Computed values

PBEsol gives a nickel-for-cobalt substitution in CoCuAl (space group No. 216) (1 of 8 replaced) a lattice constant a of 5.470 Å, a mean distance from the doped site to its 4 nearest neighbours of 2.375 Å and a change in volume per atom of 0.294 %.
rev-vdW-DF2 predicts that an iodine-for-tellurium substitution (next to 3 W) in ordered W0.5Mo0.5Te2 (space group No. 187) (1 of 16 replaced) has a lattice constant a of 3.531 Å, a lattice constant c of 14.06 Å, a mean distance from the doped site to its 3 nearest neighbours of 2.779 Å and a change in volume per atom of -0.437 %.
RPBE predicts that the (11-20) surface of YTaC2 (space group R-3m) (4.9 Å film) has a density of states within about 0.2 eV of the Fermi level of 0.499 states/eV per atom.
LDA predicts that a 2D slab of MoSeTe (space group No. 164) (1L) has a mean electron mass of 0.63 electron masses.
PBE predicts that MnFeNi2 (space group No. 123) has a longitudinal speed of sound in a polycrystal of 5.566 km/s, a transverse speed of sound in a polycrystal of 2.972 km/s and an elastic Debye temperature of 433.6 K.
LAK predicts that a neutral strontium vacancy (next to 12 Sr) in ordered Ba0.2Sr0.8 (space group No. 166) (35 atoms/cell) has a density of states within about 0.4 eV of the Fermi level of 1.227 states/eV per atom.
PBE gives the (11-20) surface of Al4BiAs2Sb (space group R3m) (10.7 Å film) a surface energy of 0.5 J/m².
PBE gives a neutral N vacancy in Si2N2O (space group Cmc21) (30-atom cell, from the pure elements) (remark: doubtful: it includes the strain energy of another functional's geometry) a defect formation energy of 5.3 eV.
PBE predicts that Ga3Al3P2As4 (space group Cm) has a bulk modulus of 69 GPa.
LDA predicts that a RuIr(11-20) slab (space group No. 187) (thickness t = 8.1 Å) has a density of states within about 0.2 eV of the Fermi level of 1.530 states/eV per atom.
optB88-vdW gives a Pd6GeSi2(10-10) slab (space group No. 189) (thickness t = 17.0 Å) a work function of 4.7 eV.
PBEsol gives an InBeN(001) slab (space group No. 64) (thickness t = 5.0 Å) a mean distance to the nearest neighbour of 1.768 Å, a distance between the film's outermost nuclei of 4.243 Å and a shortest distance between two atoms of 1.539 Å.
When AlSb (F-43m) is measured, the volume is 28.86 Å³/atom (diffraction). PBE+D3(BJ)-ATM predicts that AlSb (space group No. 119) has a volume of 29 Å³ per atom.
SevenNet-l3i5 (machine-learned potential) gives CoNiSi (space group No. 62) an energy of formation of -0.5 eV per atom.
GFN1-xTB (tight binding) predicts that a silicon-for-boron substitution (4-fold site) in B3PN2 (space group No. 36) (with 5.56% silicon) has a computed widest gap near the Fermi level of 1.948 eV and a computed gap between filled and empty levels of 0.000 eV.
PBE+D3 predicts that an antimony-for-germanium substitution (6-fold site) in Ge2SiN4 (space group No. 74) (1 of 8 replaced) (remark: doubtful: it includes the strain energy of another functional's geometry) has a substitution energy of 3.8 eV.